{"compound": "Cs2AgCoI6", "space_group": "Fm-3m, No. 225", "method": "DFT-r2SCAN", "formation energy [eV/atom]": -0.83}
{"compound": "LaAuAs2", "space_group": "Amm2, No. 38", "method": "DFT-r2SCAN", "formation energy [eV/atom]": -0.93}
{"compound": "SrCoFeO4", "space_group": "Cc, No. 9", "method": "r²SCAN+U", "mass density [g/cc]": 4.32, "energy relative to the most stable decomposition products [meV/atom]": 80}
{"compound": "AlO(OH)", "space_group": "Pmn21, No. 31", "method": "optB86b-vdW", "theoretical VBM–CBM gap [eV]": 5.95}
{"compound": "BaMg(SO4)2", "space_group": "P-3", "method": "DFT-HSE06", "theoretical min. direct gap [eV]": 8.31}
{"compound": "Pa2UMo", "space_group": "Fm-3m, No. 225", "method": "DFT-PBE", "mass density [g/cc]": 15.50, "energy relative to the most stable decomposition products [meV/atom]": 240, "cohesion energy [eV/atom]": 6.38, "density of states at the Fermi energy [per eV per atom]": 2.69}
{"compound": "LaEuAl2O6", "space_group": "Imm2, No. 44", "method": "DFT-r2SCAN", "largest atomic magnetic moment [Bohr magnetons]": 6.05, "net magnetization [T]": 0.66, "abs((N_↑ − N_↓)/(N_↑ + N_↓)) at EF [%]": 100, "energy change from FM to the most stable non-FM ordering [meV per magnetic atom]": 7}
{"compound": "EuSeO3", "space_group": "R3c, No. 161", "method": "DFT-r2SCAN", "theoretical min. direct gap [eV]": 0.83}
{"compound": "CsNbCl6", "space_group": "R-3", "method": "r²SCAN+rVV10", "theoretical VBM–CBM gap [eV]": 2.54}
{"compound": "Nb5SiB2 T2 phase", "method": "DFT-r2SCAN", "formation energy [eV/atom]": -0.73}
{"compound": "LaCrN2", "space_group": "P4/mmm", "method": "DFT-PBE", "energy relative to the most stable decomposition products [meV/atom]": 23}
{"compound": "MgTa3H6", "space_group": "P-3m1", "method": "DFT-r2SCAN", "magnetic moment [μB/atom]": 0.00}
{"compound": "CuAlP2Se6", "space_group": "R3, No. 146", "method": "DFT-HSE06", "theoretical min. direct gap [eV]": 2.43}
{"compound": "TlLuTe2", "space_group": "P63/mmc, No. 194", "method": "mBJ", "theoretical mBJ band gap indirectness (E_dir − Eg) [eV]": 1.21}
{"compound": "K2AgZnF6", "space_group": "P4/mmm, No. 123", "method": "DFT-r2SCAN", "theoretical VBM–CBM gap [eV]": 0.00}
{"compound": "BaGeOTeSe", "space_group": "P212121, No. 19", "method": "HSE06+D3", "theoretical VBM–CBM gap [eV]": 2.79}
{"compound": "CaSiN2", "space_group": "I-42d, No. 122", "system": "gap: HSE06, wavelength: 589, thickness: 500", "method": "r²SCAN with independent particles and HSE06's gap, at 589 nm", "index of refraction at 589 nm": 2.13, "double refraction for 589 nm light": 0.024}
{"compound": "Rb2LiCuCl6", "space_group": "Fm-3m, No. 225", "method": "r²SCAN+rVV10", "theoretical min. direct gap [eV]": 0.48}
{"compound": "NiP3O9", "space_group": "P1", "method": "r²SCAN fit to orders", "spin-wave bandwidth (total-energy mapping method) [meV]": 14, "Weiss constant from a fit to ordered spin states [K]": 13, "spin-wave stiffness D from energy mapping [meV Å²]": 23}
{"compound": "BaMg2", "space_group": "P63/mmc, No. 194", "method": "DFT-PBE", "B0 [GPa]": 22}
{"compound": "TaSbO4", "space_group": "Cmcm, No. 63", "method": "DFT-PBE", "magnetic moment [μB/atom]": 0.00}
{"compound": "Hf2AsTe2", "space_group": "R-3m, No. 166", "method": "r²SCAN+rVV10", "formation energy [eV/atom]": -1.06}
{"compound": "LiCr2F6", "space_group": "Cccm", "method": "r²SCAN+U", "largest atomic magnetic moment [Bohr magnetons]": 2.91, "net magnetization [T]": 0.00, "energy change from FM to the most stable non-FM ordering [meV per magnetic atom]": -71}
{"compound": "Hf4RuOs3", "space_group": "I4/mmm, No. 139", "method": "DFT-r2SCAN", "V/N [Å3/atom]": 17.0}
{"compound": "Zr2PdIn8", "space_group": "P4/mmm, No. 123", "system": "non-spin-polarized", "method": "DFT-r2SCAN", "B0 [GPa]": 83}
{"compound": "CaEuP2", "space_group": "P-62m, No. 189", "method": "r²SCAN+rVV10", "B0 [GPa]": 56}
{"compound": "Ba2VO4", "space_group": "I4/mmm, No. 139", "method": "r²SCAN+U+rVV10", "formation energy [eV/atom]": -2.96}
{"compound": "Ti4NiCu", "space_group": "P4/mmm, No. 123", "method": "DFT-r2SCAN", "formation energy [eV/atom]": -0.20}
{"compound": "ordered Rb1.5Na0.5MoO4", "space_group": "P-3m1, No. 164", "method": "DFT-HSE06", "theoretical VBM–CBM gap [eV]": 6.28, "observed": "optical gap = 4.84 eV (UV-vis-NIR diffuse reflectance edge)"}
{"compound": "ScRhAl", "space_group": "Pnma, No. 62", "method": "DFT-r2SCAN", "theoretical VBM–CBM gap [eV]": 0.00}
{"compound": "Fe3Cl8", "space_group": "P-3m1, No. 164", "method": "r²SCAN+rVV10", "remark": "the magnetic order is undecided", "largest atomic magnetic moment [Bohr magnetons]": 3.87, "net magnetization [T]": 0.00, "abs((N_↑ − N_↓)/(N_↑ + N_↓)) at EF [%]": 0.0, "energy change from FM to the most stable non-FM ordering [meV per magnetic atom]": -1}
{"compound": "Na2ZnS2", "space_group": "P-42m, No. 111", "method": "DFT-HSE06", "theoretical min. direct gap [eV]": 3.19}